First-principles data

Crystal	Symmetry	Case	measured	Method	Remark	Result
CaPb2SnTe4	P4/mmm	-	-	evGW0@PBEsol	-	calculated lowest direct bandgap 0.818 eV
Mg4CuSi	I422	-	-	PBEsol	-	formation energy -0.09 eV/atom
MoIr	P4/mmm	-	-	HSE12s	without LO-TO splitting	highest phonon wavenumber at q = 0 (without LO–TO splitting) 172 cm-1
Mg2RuIn	P6_3/mmc	-	-	r2SCAN	-	DOS within ~0.2 eV of EF 0.518 states/eV per atom
Ta3Au	Cmmm	-	Ta3Au (Pm-3n): volume = 17.78 Å³/atom (diffraction)	PET-OMAD-S (machine-learned potential)	-	mean atomic volume 17.4 A^3/atom
Cs2MoCl4Br2	I4/mmm	-	-	PET-OMat-S (machine-learned potential)	-	Voigt–Reuss–Hill shear modulus 4.19 GPa; E_VRH 10.77 GPa; c11 16.85 GPa; c12 4.26 GPa; c13 5.95 GPa; c33 10.23 GPa
digold sulfide	Pn-3m	+0.8% uniaxial strain along [111]	-	DD-r²SCANH	-	calculated E_gap 3.25 eV
InGaAlBSb4	P222	-	-	PBEsol	-	formation energy 0.14 eV/atom